Within r2SCAN+D3(BJ)-ATM, trigonal Te in P3_121, No. 152 (+0.8% isotropic strain within the (0001) plane) (remark: without LO-TO splitting) is found to have a top optical phonon of 141 cm-1. In the lab, unstrained Te (P3221) shows a highest zone-centre phonon of 141 cm⁻¹ (Raman at room temperature).

InO3Ti in Pm-3m, No. 221 was studied in DFT (r2SCAN), where its Poisson's ratio (Hill average) equals 0.325, its longitudinal speed of sound in a polycrystal equals 7.057 km/s, its transverse speed of sound in a polycrystal equals 3.593 km/s and its elastic Debye temperature equals 528.1 K.

AlBi2O6Sc in R3, No. 146 was studied in DFT-PBEsol, where its theoretical band gap equals 1.8 eV.

4H-CSi (initial space group P63mc) was studied in DFT-PBE, where its volume equals 10 Å³/atom. In experiments on CSi (R3m), the volume is 10.33 Å³/atom (diffraction).